First-principles data

Formula  Space group  Case  observed  Functional  Remark  E_f [eV per atom]
In7PAs6  R3m, no. 160  -  -  DFT-PBEsol  -  -0.19
vanadium carbide V3C  Pnma, no. 62  -  -  DFT-PBEsol  -  -0.39
ZrCoGa2 intermetallic  Cmcm, no. 63  -  -  DFT-PBEsol  -  -0.59
strontium manganese indium phosphide SrMnInP  P4/nmm, no. 129  -  -  DFT-PBEsol  -  -0.56
CdHgO2  I-42d  -  -  MS1  doubtful: it includes the strain energy of another functional's geometry  -0.57
Ta3NbCo8Ga4  Pm-3m  spins ferromagnetic  -  DFT-r2SCAN  doubtful: it includes the strain energy of another functional's geometry  -0.38
Rh5Pt3 intermetallic  I-4m2, no. 119  -  -  RPA@PBEsol  doubtful: it includes the strain energy of another functional's geometry  -0.04
Pu4As3P  Pm-3m, no. 221  -  -  DFT-r2SCAN  -  -1.50
lithium magnesium tin telluride Li2MgSnTe4  I-4, no. 82  -  -  MACE-MPA-0 (machine-learned potential)  -  -0.69
scandium gold oxide ScAu3O6  P-1, no. 2  -  -  MACE-MPA-0+D3(BJ) (machine-learned potential)  doubtful  -1.06
Si7C3  Cm, no. 8  -  -  DFT-PBEsol  -  0.25
TiVMoN3  P3m1  -  -  SCAN  -  -1.13
LaNi4Al3  R-3m  -  -  DFT-PBEsol  -  -0.55
SrCaTi2O6  I-42m  -  -  DFT-PBEsol  doubtful: two programs disagree under PBEsol  -3.27
Ta2NbIr3Al3 intermetallic  Amm2, no. 38  -  -  DFT-PBEsol  -  -0.64
AgC4P3  Ima2  -  -  DFT (LDA)  doubtful: it includes the strain energy of another functional's geometry  1.04
VFePd4 intermetallic  Cmmm, no. 65  -  -  DFT-r2SCAN  doubtful: it includes the strain energy of another functional's geometry  -0.25
lead niobium fluoride PbNbF6  Fm-3m, no. 225  -  -  DFT (LDA)  -  -2.88
Fe6Co2MnNi  I4mm  I4mm order with 71% unlike pairs  -  DFT-PBEsol  -  0.04
Sc3Cu2Zn intermetallic  P4/mmm, no. 123  -  -  WC  -  -0.31
TiTa3Si2C6  P3m1  -  -  DFT-PBEsol  -  0.01
Ba2La2ZnW2O12  R-3, no. 148  -  -  DFT-r2SCAN  -  -3.01
LaFe2CoC  P4/mmm  -  -  RPA@PBEsol  doubtful: it includes the strain energy of another functional's geometry  0.25
indium selenide bromide  P63mc, no. 186  -  -  vdW-DF3-opt1  -  -0.78
ScTiCu4  P4/mmm  -  -  DFT (LDA)  doubtful: it includes the strain energy of another functional's geometry  -0.18
NaCrS2  P-3m1  -  -  DFT-PBEsol  -  -0.95
Ta2W6NbMo  Amm2  -  -  DFT-HSE06  doubtful: it includes the strain energy of another functional's geometry  -0.07
iron boride Fe3B2  P4/mbm, no. 127  -  -  DFT-r2SCAN  doubtful: it includes the strain energy of another functional's geometry  -0.20
HfZr3S4Se4  P3m1  -  -  HSE06+D3(BJ)  doubtful: it includes the strain energy of another functional's geometry  -1.69
Ba4CaTe5  R-3m  -  -  SCAN  doubtful: it includes the strain energy of another functional's geometry  -1.99
lanthanum gold selenide LaAuSe2  Pnnm, no. 58  -  -  vdW-DF  -  -1.32
Pt3Al  Pmmn  -  Pt3Al (P4/mbm): formation enthalpy = -280 kJ/mol (quoted from the de Boer 1988 and Pretorius 1991 compilations)  vdW-DF  doubtful: it includes the strain energy of another functional's geometry  -0.53